Simulation summary

DFT-PBEsol gives ordered AlP0.5As0.5 (R3m) (biaxially strained by +1% in the (0001) plane, cell otherwise fixed) an εs of 11.2.
r2SCAN+SOC gives Ca3SiS (P3m1) an atomic volume of 28.5 Å^3/atom.
EAM (force field) gives Co2Ni (Cm) a Voigt–Reuss–Hill shear modulus of 50.05 GPa, an aggregate Young's modulus Y (VRH) of 138.1 GPa, an isotropic Poisson ratio (VRH) of 0.380, a polycrystalline P-wave velocity of 5.498 km/s, a transverse sound velocity vt of the polycrystalline aggregate of 2.423 km/s and a θD from elastic constants of 361.1 K.
SevenNet-l3i5 (machine-learned potential) predicts that hexagonal-diamond Ge (P63/mmc) has a bulk modulus of 56 GPa. As measured, Ge (diamond, Fd-3m) has a bulk modulus of 75 GPa (300 K).
DFT-PBEsol predicts that rock salt ZrN (Fm-3m) (pressurized to 10 GPa) has a DOS within ~0.2 eV of EF of 0.322 states/eV per atom and a Fermi-surface average of vF of 10.43 10⁵ m/s.
GW (G0W0@PBE) predicts that wurtzite GaP has a calculated electronic band gap of 1.90 eV. Experimentally, GaP (P63mc) has a band gap of 2.19 eV (nanostructure, film, 10 K, photoluminescence excitation).
PET-OMat-S (machine-learned potential) gives AuGaSe2 (P-3m1) an atomic volume of 21.1 Å^3/atom.
PET-OMat-S (machine-learned potential) predicts that rock salt LiCl (Fm-3m) (+1.6% [001] uniaxial strain) has a ΔE vs. the undeformed cell of 0.490 meV per atom and a uniaxial stress (tension positive) of 0.552 GPa.
DFT-PBEsol gives a two-dimensional (2D) nanosheet of LiSbSe2 (remark: without LO-TO splitting) an ω_max(Γ) of 277 1/cm.
DFT-PBE predicts that D019 V3Sn (P63/mmc) has an atomic volume of 15.6 Å^3/atom. In the lab, V3Sn (P63/mmc) shows a volume of 15.99 Å³/atom (diffraction).
DFT-r2SCAN gives Au2AgSn (P-6m2) (biaxial ε∥ = +1.6%, (0001) plane) an atomic volume of 22.0 Å^3/atom.
DFT-PBE gives SrAl6HfO12 (C2) a lattice constant a of 10.36 Å, a cell length b of 9.132 Å, a c-axis length of 5.902 Å, a density of 4.046 g/cm^3, a mean nearest-neighbour distance of 1.811 Å and a cell angle beta (conventional cell) of 114.3 degrees.
PW91 predicts that Sn5Bi3 (R3m) (remark: doubtful: it includes the strain energy of another functional's geometry) has a ΔEf of 0.09 eV per atom.
DFT-PBEsol predicts that L12 Au3Ni has a Fermi-surface average of vF of 4.967 10⁵ m/s, a Voigt–Reuss–Hill shear modulus of 29.49 GPa, an aggregate Young's modulus Y (VRH) of 83.98 GPa, an elastic constant C11 of 206.0 GPa, an elastic constant C12 of 172.3 GPa and an elastic constant C44 of 42.87 GPa.
DFT-PBEsol gives Li16Nb2N8O (R-3) a ΔEf of -1.08 eV per atom.
DFT-r2SCAN gives vacancy-ordered double perovskite Cs2PtI6 an atomic volume of 43.0 Å^3/atom. Measurements on it find a volume of 40.73 Å³/atom (diffraction).